Computed values

In the lab, LiCl (Fm-3m) shows a highest zone-centre phonon of 201 cm⁻¹ (film, far-infrared transmission). Within PET-MAD-S 1.6 (machine-learned potential), lithium chloride (LiCl) (space group P63mc) (+1.5% shear strain between [0001] and [11-20]) (remark: without LO-TO splitting) is found to have a highest Γ-point phonon frequency of 371 1/cm.
Ba2TiSnO6 (space group P4/mmm) was studied in DFT-PBEsol, where its enthalpy of formation equals -2.74 eV atom⁻¹.
alpha-silver difluoride (space group Pbca) (-3% uniaxial strain along [100]) was studied in LDA (VWN), where its mean density of states in a window of roughly ±0.4 eV centred on EF equals 0.565 states/eV per atom.
As measured, Nb (Im-3m) has a volume of 18.07 Å³/atom (diffraction). Within DFT-PBEsol, niobium metal (Nb) (space group Im-3m) is found to have a volume per atom of 17.5 A^3/atom.
Within GFN1-xTB (tight binding), SiGe3C4 (space group P-43m) (-1.5% biaxial strain in the (111) plane) is found to have a strain energy Es of 7.127 meV per atom and a mean in-plane normal stress in the tension-positive convention of -6.479 GPa.
Cu3NbSe2S2 (space group Cmm2) was studied in DFT-r2SCAN, where its volume per atom equals 21.6 A^3/atom.
LiBSiS4 (space group I-4) was studied in DFT-PBEsol, where its bulk elastic modulus equals 48 GPa.
Within WC, 1T-tungsten telluride (space group P-3m1) is found to have a DOS at the Fermi level of 0.345 states/eV per atom and an avg. Fermi velocity vF of 3.510 10⁵ m/s.
Within MACE-MPA-0 (machine-learned potential), Mo5Ag (space group P2/m) (-1% uniaxial strain along [001]) is found to have a volume per atom of 16.0 A^3/atom.
Within PET-MAD-S 1.6 (machine-learned potential), Ge3Si3N8 (space group R-3m) is found to have a VRH shear modulus G of 215.8 GPa, an E_VRH of 515.0 GPa, a stiffness matrix element C11 of 614.4 GPa, a stiffness matrix element C12 of 142.1 GPa, a stiffness matrix element C13 of 89.91 GPa and a stiffness matrix element C33 of 645.8 GPa.
Within DFT-PBEsol, CdSnSi2O7 (space group C2) is found to have a direction-averaged hole mass mh (harmonic mean) of 1.998 m₀.
Within DFT-PBEsol, GeSi3O8 (space group Fmm2) is found to have a conduction-band effective mass of 0.62 m₀.